DFT results

GGA-PBEsol run on ordered Cd0.875Zn0.125Se (Cm), neutral vacant Se site (Va_Se) (site 2 of 8), 32-site supercell finished: calculated widest gap near the Fermi level = 1.026 eV, calculated gap between filled and empty levels = 1.026 eV
DFT-LDA run on Cs2CdS2 (Ibam), Br substituting for S, 1 in 12 (remark: doubtful: the moment doesn't fit the electron count, so bands are partly filled on this k-mesh) finished: calculated widest gap near the Fermi level = 1.329 eV, calculated gap between filled and empty levels = 0.000 eV
DFT-LDA run on ordered Ga0.375Al0.625As (Pmm2) finished: calculated widest gap near the Fermi level = 1.125 eV, calculated gap between filled and empty levels = 1.125 eV
HSE06 hybrid DFT run on AgBC4N4 (P-43m), Te substituting for Ag, 1 in 4 finished: calculated widest gap near the Fermi level = 2.064 eV, calculated gap between filled and empty levels = 1.788 eV, net spin moment of the cell = 1 μB, largest spin moment on one atom = 0.305 μB
LAK run on baddeleyite-type TiO2 (P21/c) finished: calculated widest gap near the Fermi level = 2.872 eV, calculated gap between filled and empty levels = 2.872 eV [experiment: TiO2 (anatase, I41/amd): band gap 3.2 eV]
GGA-PBEsol run on LiNbO3-type zinc metagermanate (R3c), Sc-for-Zn substitution (Sc_Zn), substituted fraction x = 1/8 finished: calculated widest gap near the Fermi level = 1.609 eV, calculated gap between filled and empty levels = 0.000 eV
HISS run on Sr2HfSnO6 (P21/c), neutral Sr vacancy, 40-atom cell finished: calculated widest gap near the Fermi level = 5.676 eV, calculated gap between filled and empty levels = 0.557 eV, net spin moment of the cell = 2 μB, largest spin moment on one atom = 0.667 μB
HSE06 hybrid DFT run on manganese(II) pyrovanadate (P-1), neutral vanadium on the Mn site, 66-site supercell (remark: doubtful) finished: calculated widest gap near the Fermi level = 1.090 eV [experiment: undoped Mn2V2O7 (beta, monoclinic thortveitite-like, C2/m): band gap 1.75 eV (powder, UV-vis diffuse reflectance)]
DD-RSH-CAM run on MgCd2Te3 (Cm), neutral vacant Cd site (Va_Cd) (site 1 of 4), 36-site supercell (remark: doubtful: the k-mesh, or the interpolation on it, may be too coarse) finished: calculated widest gap near the Fermi level = 1.649 eV, net spin moment of the cell = 2 μB, largest spin moment on one atom = 0.311 μB
TM run on Cd2Zn5S6Se (R3m), neutral vacant S site (Va_S) (site 1 of 6), 42-site supercell finished: calculated widest gap near the Fermi level = 0.921 eV, calculated gap between filled and empty levels = 0.921 eV
B3LYP run on ordered Hf0.5Ti0.5SiO4 (Pm), N-for-O substitution (N_O) (site 8 of 8), substituted fraction x = 1/32 finished: calculated widest gap near the Fermi level = 3.131 eV, calculated gap between filled and empty levels = 3.131 eV, net spin moment of the cell = 1 μB, largest spin moment on one atom = 0.681 μB
r2SCAN0 run on Ag2GeSeTe2 (Cm) finished: calculated widest gap near the Fermi level = 1.495 eV, calculated gap between filled and empty levels = 1.495 eV
DD-PBE0 run on MgAlNO (Pca21) finished: calculated widest gap near the Fermi level = 5.353 eV, calculated gap between filled and empty levels = 5.353 eV
v2-sregTM run on LiLaPtSn (F-43m), Ir-for-Pt substitution (Ir_Pt), substituted fraction x = 1/8 finished: calculated widest gap near the Fermi level = 0.669 eV, calculated gap between filled and empty levels = 0.000 eV
HISS run on Cd2GeAs4 (Pnma), Al substituting for As (3-fold site), 1 in 16 finished: calculated widest gap near the Fermi level = 0.850 eV, calculated gap between filled and empty levels = 0.850 eV
HSE06+D3(BJ) run on ordered MoS0.25Se1.5Te0.25 (Pm) finished: calculated widest gap near the Fermi level = 1.197 eV, calculated gap between filled and empty levels = 1.197 eV